Simulation summary

| Crystal | Symmetry | System | Theory | Result | experimental value |
|---|---|---|---|---|---|
| AlBNP | Pmm2 | uniaxial ε_[001] = +2.4%, ε⊥ = 0 | DFT-HSE06 | near-Fermi-level density of states (DOS, window half-width ≈ 0.2 eV) 0.152 states/eV per atom; mean Fermi speed 9.080 10⁵ m/s | - |
| L12 TiNi3 | Pm-3m | - | r²SCAN+rVV10 | V/N 11.3 Å³/atom | TiNi3 (P63/mmc): volume = 11.67 Å³/atom (diffraction) |
| NaLi3Se2 | P-4m2 | - | DD-r²SCANH | computed Eg^dir 4.854 eV | - |
| CdAl4P4Te | R3m | - | r²SCAN+D4 | formation energy -0.60 eV atom⁻¹ | - |